First-principles data

CrB$_{2}$ (chromium diboride) in R$\bar{3}$m, (11$\bar{2}$0) slab, 5.8 Å thick film
functional: r2SCAN+SOC
remark: doubtful: it includes the strain energy of another functional's geometry
E$_{surf}$: 3.22 J m-2

SrAuAs in P$\bar{6}$m2
functional: DFT-r2SCAN
DOS within ~0.2 eV of E$_{F}$: 0.052 states/eV per atom

CeCd$_{3}$ in I4/mmm
functional: DFT-r2SCAN
DOS within ~0.4 eV of E$_{F}$: 0.648 states/eV per atom
spin polarization around the Fermi energy: 44.62 %
maximum local spin moment: 0.985 Bohr magnetons

ScCuSe$_{2}$, (110)-oriented slab, thickness: approx. 11 Å, indexing: ordered cell, substitution: Te for outermost Se
functional: DFT (LDA)
electron affinity: 4.59 eV

Nb$_{3}$Si$_{2}$ in P4/mbm, (1 0 0) slab, 13.4 Å thick film
functional: DFT-PBEsol
DOS within ~0.2 eV of E$_{F}$: 0.687 states/eV per atom

BaPdGe$_{2}$ in R$\bar{3}$m, (11$\bar{2}$0) slab, 12.8 Å thick film
functional: DFT-PBEsol
calculated electronic band gap: 0.00 eV

ordered Hf$_{1.5}$Zr$_{1.5}$NbN$_{4}$ in C2/m, neutral C in an interstitial position, 48-atom supercell, elemental reference states
functional: DFT-PBEsol
remark: doubtful: it relaxed to a cell whose proportions differ from the given one's by over 8%
formation enthalpy: 6.46 eV

AgCu$_{4}$Zn$_{5}$ in P4/mmm, (1 1 0) slab, 8.1 Å thick film
functional: PET-OMAD-S (machine-learned potential)
E$_{surf}$: 1.29 J m-2

ordered Mg$_{0.5}$Zn$_{0.5}$S in Pnma
functional: DFT-r2SCAN
average volume per atom: 20.0 Å^3/atom

BeAgVO$_{4}$ in I$\bar{4}$, neutral vacancy on the Ag sublattice, 35 atoms per supercell
functional: DFT-r2SCAN
M$_{tot}$ per cell: 1 Bohr magnetons
maximum local spin moment: 0.142 Bohr magnetons

Yb$_{2}$Pd$_{2}$In in P4/mbm, neutral vacancy on the Pd sublattice, 40-atom supercell, elemental reference states
functional: DFT-PBEsol
formation enthalpy: 1.35 eV

V$_{2}$NiSi$_{2}$ in C2/m, Fe dopant on a Ni site, substitution level 1/6
functional: DFT-r2SCAN
ΔE$_{sub}$: 1.13 eV

RuCu2Al6 in P-3m1
functional: DFT-HSE06
calculated electronic band gap: 0.00 eV

Fe6Ga4Si3Ge5 in Amm2
functional: SevenNet-0 (machine-learned potential)
average volume per atom: 13.5 Å^3/atom

Y$_{8}$Ag$_{2}$Ga in C2/m, (1 1 0) slab, 9.8 Å thick film
functional: DFT-PBEsol
E$_{surf}$: 1.26 J m-2

W$_{2}$RuCuAl$_{4}$ in Pmm2, neutral Cu-on-W antisite defect (12-fold site), 32 atoms per supercell
functional: v2-sregTM
DOS within ~0.4 eV of E$_{F}$: 0.495 states/eV per atom

ZnPbTi$_{4}$N$_{2}$ in P$\bar{6}$m2, O dopant on a N site, 25% O doping
functional: PBEsol+DMFT
largest paramagnetic-state d-shell local moment at long times: 0.229 Bohr magnetons
largest unscreened (instantaneous) d-shell local moment: 1.642 Bohr magnetons

HfAgZn in P$\bar{6}$2m, (10$\bar{1}$0) slab, 20.1 Å thick film
functional: MACE-MPA-0 (machine-learned potential)
E$_{surf}$: 1.40 J m-2

Ca$_{3}$AuSn$_{3}$Ge$_{2}$ in P$\bar{6}$2m, (10$\bar{1}$0) slab, 19.6 Å thick film
functional: DFT-r2SCAN
E$_{vac}$ − E$_{F}$: 3.04 eV

wurtzite cadmium oxide in P6$_{3}$mc
functional: DFT-r2SCAN
average volume per atom: 16.2 Å^3/atom
measured: CdO (Fm-3m): volume 12.95 Å³/atom (diffraction)

TaVAl in Imma, neutral vanadium-on-Ta antisite defect, 36-atom supercell, elemental reference states
functional: DFT-PBEsol
formation enthalpy: 0.78 eV

CaAl$_{2}$Te$_{4}$ in I422, (1 0 0) slab, 12.0 Å thick film
functional: DFT-PBEsol
electron affinity: 3.90 eV

ScPtPdIn in F$\bar{4}$3m, (1 1 0) slab, 4.6 Å thick film
functional: r2SCAN+SOC
remark: doubtful: it includes the strain energy of another functional's geometry
E$_{surf}$: 1.21 J m-2

Sr$_{2}$LaTe$_{3}$ in P$\bar{3}$m1
functional: DFT-PBEsol
calculated electronic band gap: 0.00 eV